Calculated properties

Crystal & Space group & Case & experiment & Theory & Remark & Calculated electronic band gap [eV] \\
\hline
LuFeGaO4 & Cm & - & - & DFT (r2SCAN) & - & 0.0 \\
In₃PAsSb(100) & Imm2, #44 & t_film = 8.7 Å & - & hybrid DFT (HSE06) & - & 1.3 \\
ordered Ge₀.₅Si₀.₅O₂(110) & I4₁md, #109 & t_film = 4.3 Å & - & hybrid DFT (HSE06) & - & 5.0 \\
Hg2ZnTe3 & Imm2 & (010) surface, 13.8 Å film & - & DFT (PBEsol) & - & 0.5 \\
Na3Bi & Fm-3m & (110) surface, 16.1 Å film & Na3Bi (P63/mmc): band gap 0.36 eV (film, 1 layer, 5 K, scanning tunnelling spectroscopy) & DFT (r2SCAN) & doubtful: the gap is so narrow that the bands may be crossed or inverted & 0.1 \\
B1 MgO(110) & - & t_film = 9.0 Å & bulk MgO (Fm-3m): band gap 7.8 eV (direct) & PBE+D3(BJ) & - & 2.0 \\
ordered InSe₀.₅S₀.₅ & P3m1, #156 & 2D sheet, N = 4 layers & - & HSE06@PBE & - & 1.4 \\
B2 CsBr(110) & - & t_film = 18.0 Å & bulk CsBr (Pm-3m): band gap 7.3 eV & DFT (PBEsol) & - & 4.0 \\
Ga5AlAs6 & Cm & - & - & HSE06@PBE & - & 1.1 \\
intermetallic Mo₂Fe(001) & Fmmm, #69 & t_film = 6.4 Å & - & PW91 & - & 0.0 \\
Si₂N₂O & - & (110) thin film, around 14 Å in thickness & - & HSE06@PBE & - & 5.3 \\
indium scandium oxide InScO₃ & C2/m, #12 & (100)-oriented surface, t_film = 5.8 Å & - & vdW-DF-C09 & - & 1.8 \\
intermetallic CoFe(010) & Cmme, #67 & t_film = 5.9 Å & bulk CoFe (phase not stated): band gap 0 eV (metallic, no gap) & DFT (PBEsol) & - & 0.0 \\
magnesium cadmium zinc sulfide MgCdZn₂S₄ & P3m1, #156 & - & - & hybrid DFT (HSE06) & - & 3.1 \\
CdZn₂SSe₂(010) & Cm, #8 & t_film = 4.1 Å & - & HSE06+D3(BJ) & - & 3.3 \\
ordered NiGe₀.₅Si₀.₅(100) & P2₁, #4 & t_film = 4.5 Å & - & DFT-LDA & - & 0.0 \\
GeBiSbTe₄ & R3m, #160 & 2D sheet, 1 ML & bulk GeBiSbTe4 (trigonal, R-3m): band gap 0.2 eV & hybrid DFT (HSE06) & - & 0.6 \\
Mg₃SeTe₂(101̄0) & P6₃mc, #186 & t_film = 7.8 Å & - & HSE06@PBE & - & 3.0 \\
WCSe & Pmn21 & - & - & PBE+D3(BJ) & - & 0.0 \\
AuCrO2 & R-3m & (11-20) surface, 9.1 Å film & - & DFT (PBE) & - & 0.4 \\
tetragonal GdC₂ & - & - & - & r2SCAN+rVV10 & not the ground state & 0.0 \\
CuTe2Cl & P21/c & - & optical gap 1.2 eV (single crystal, 298 K, spectral reflectance) & hybrid DFT (HSE06) & - & 1.2 \\
cubic SrTiO₃ & - & - & band gap 3.2 eV (bulk) & hybrid DFT (HSE06) & - & 3.2 \\
Ti₅C₂N₃ & C2/m, #12 & - & - & DFT (PBE) & - & 0.0 \\
AlBN₂(010) & Pmc2₁, #26 & t_film = 20.1 Å & - & DFT (PBEsol) & - & 2.0 \\
MoSi₃C₄(112̄0) & P3m1, #156 & t_film = 6.2 Å & - & r2SCAN+rVV10 & - & 0.2 \\
wurtzite MgTe & - & - & band gap 3.49 eV (β, wurtzite, direct) & PBE+D3(BJ) & - & 2.4 \\
BaSrZrTiO₆ & Pmmm, #47 & - & - & DFT (PBEsol) & - & 2.3 \\
beryllium tin arsenide BeSnAs₂ & R3m, #160 & (112̄0)-oriented surface, t_film = 6.0 Å & - & DFT-LDA & - & 0.0 \\
copper titanium sulfide Cu₄TiS₄ & I4̄2m, #121 & - & - & DFT (PBEsol) & - & 1.4 \\
Si₂CGe(112̄0) & P3m1, #156 & t_film = 6.8 Å & - & DFT (PBEsol) & - & 0.2 \\
intermetallic NiFe(112̄0) & R3̄m, #166 & t_film = 7.5 Å & - & DFT (PBE) & - & 0.0 \\